Simulation summary

| Crystal | Space group | Functional | Bulk modulus [GPa] | observed |
|---|---|---|---|---|
| Fe3Cr2Ti(PO4)6 | P1 | r²SCAN+U | 139 | - |
| CuPt-ordered Ga2AsP | R3m | DFT-r2SCAN | 80 | - |
| Ni₄Fe₅ | #139 | DFT-r2SCAN | 191 | - |
| Ag₂Ba₂AsP | #187 | r²SCAN+rVV10 | 56 | - |
| Au₆Cs₄S₅ | #157 | r²SCAN+rVV10 | 17 | - |
| NbTi₂Te | #123 | DFT-r2SCAN | 134 | - |
| Sb₂S₃ | #12 | r²SCAN+rVV10 | 15 | Sb2S3 (Pnma): bulk modulus = 26.9 GPa (pressure-volume equation of state) |
| C₆H₄ClCu₂N₅ | #9 | r²SCAN+rVV10 | 39 | - |
| TiMgF₆ | #148 | DFT-r2SCAN | 17 | - |
| Hf₆Si₂P | #189 | DFT-r2SCAN | 151 | - |
| Zr3C2Sb | P63/mmc | DFT-r2SCAN | 162 | - |
| Ir₂Ta₃Ti₃ | #155 | DFT-r2SCAN | 220 | - |